Calculated properties

CoGeNiSi in Pmm2, no. 25 (-2% biaxial strain in the (100) plane) was studied in r²SCAN (remark: doubtful: the average over energy may be far from the value at the Fermi level itself, and can even change the other way), where its N(E) within ~0.2 eV of EF equals 0.534 states/eV per atom.
B2Fe5P in I4/mcm, no. 140 was studied in LAK, where its N(E) within ~0.4 eV of EF equals 0.492 states/eV per atom, its spin polarisation of the electronic states near the Fermi level equals -46.46 % and its maximum spin magnetic moment on a single atom equals 2.592 μ_B. In the lab, it shows an ordered moment of 1.73 μB (tetragonal, for Fe, magnetization).
Ag4OS in P-43m, no. 215 was studied in PBEsol+D3(BJ), where its volume equals 20.3 Å³/atom.
Within GGA-PBEsol, tetragonal Cu2HgI4 (-1.2% biaxial strain in the (100) plane) is found to have a harmonic average of the effective mass of holes over crystal directions of 0.363 m0, an E_strain of 0.742 meV atom⁻¹ and a mean biaxial stress (tension positive) of -0.280 GPa.
Within DFT-LDA, Ba2O6SnZr in P4/mmm, no. 123 is found to have a softest optical mode frequency at q = 0 (negative if unstable) of 89.35 1/cm.
MoRuSe2Te2 in P2/m, no. 10 was studied in rVV10 (remark: doubtful: it includes the strain energy of another functional's geometry), where its enthalpy of formation equals -0.14 eV/atom.
HfO6Pb2Zr in P4mm, no. 99 was studied in GGA-PBE (remark: doubtful), where its c-axis length equals 8.545 Å.
Within GGA-PBEsol, CaNi4O8 in R-3m, no. 166 is found to have a D_calc of 4.393 g/cm³, an average nearest-neighbor distance of 1.922 Å, a lattice parameter a of 5.655 Å, a c-axis length of 16.50 Å and a ⟨d⟩ from the Ni site to its 6 NNs of 1.900 Å.
Within GW (G0W0 from PBE), B2 FRb is found to have a calculated energy gap of 9.18 eV. Experiment gives FRb (Fm-3m) a band gap of 10.0 eV (approximate value).
GeS4Si in I-4, no. 82 (+2% biaxial strain in the (001) plane) was studied in HSE06@PBE, where its calculated energy gap equals 3.49 eV.
MoS3SeW in P3m1, no. 156 was studied in GGA-PBE (remark: doubtful: it includes the strain energy of another functional's geometry), where its enthalpy of formation equals -0.80 eV/atom.
Within r²SCAN, GaInN2 in P3m1, no. 156 (+1.5% uniaxial strain along [1-100]) (remark: without LO-TO splitting) is found to have an ω_max(Γ) of 657 1/cm.
Within PET-OMat-S (machine-learned potential), KO4Cl in F-43m (remark: without LO-TO splitting) is found to have an ω_max(Γ) of 1016 1/cm.
Within HSE06@PBE, Ba4Hf3ZrS12 in P-1 (-2% uniaxial strain along [001]) is found to have a calculated energy gap of 2.16 eV.
trigonal Te in P3121 was studied in DFT-LDA, where its softest optical mode frequency at q = 0 (negative if unstable) equals 82.82 1/cm.
Within HSE03, GaN5Sc4 in C2/m, no. 12 is found to have a calculated energy gap of 1.26 eV.
Within DFT-LDA, Cd3Mg4O7 in Imm2, no. 44 (+1% uniaxial strain along [010]) is found to have a harmonic average of the effective mass of holes over crystal directions of 1.334 m0, an E_strain of 0.380 meV atom⁻¹ and a uniaxial stress (tension positive) of 0.899 GPa.
F6K2PbSn in P4/mmm, no. 123 was studied in SevenNet-0 (machine-learned potential), where its enthalpy of formation equals -2.42 eV/atom.
Within GGA-PBEsol, CoGaSn in I4mm is found to have a N(E) within ~0.2 eV of EF of 0.711 states/eV per atom, an average Fermi velocity of 3.852 10⁵ m/s, a spin polarisation of the electronic states near the Fermi level of -3.52 % and a maximum spin magnetic moment on a single atom of 0.446 μ_B.
Br5K3Na2 in I4/mmm, no. 139 was studied in PBE0, where its calculated minimum direct band gap equals 5.878 eV.
Within GGA-PBE, Mn6IrNi in P-6m2 is found to have a D_calc of 10.68 g/cm³, an average nearest-neighbor distance of 2.438 Å, a lattice parameter a of 5.102 Å, a c-axis length of 4.006 Å and a ⟨d⟩ from the Ni site to its 12 NNs of 2.535 Å.
Within Stillinger-Weber (force field), S4TeZn5 in I-4m2, no. 119 (remark: without LO-TO splitting) is found to have an ω_max(Γ) of 457 1/cm.
AsCoZr in P-42m, no. 111 was studied in GGA-PBE, where its N(E) within ~0.4 eV of EF equals 0.551 states/eV per atom and its relative energy vs. F-43m ordering equals 408.6 meV atom⁻¹.
Co3Ge2Hf3Si in P-6, no. 174 (on the lattice of Ti3Co3Ge2Si) was studied in DFT-LDA, where its N(E) within ~0.2 eV of EF equals 0.602 states/eV per atom.